Simulation summary

Experiment gives unstrained KNbO3 (P4mm) a volume of 12.98 Å³/atom (diffraction). Calculations on KNbO3 (space group P4mm) (-0.75% uniaxial strain along [110]) with WC yield a V/N of 12.8 Å3/atom. Calculations on LiInSnO4 (space group Pmc21) with r2SCAN meta-GGA yield a calculated bandgap of 2.72 eV.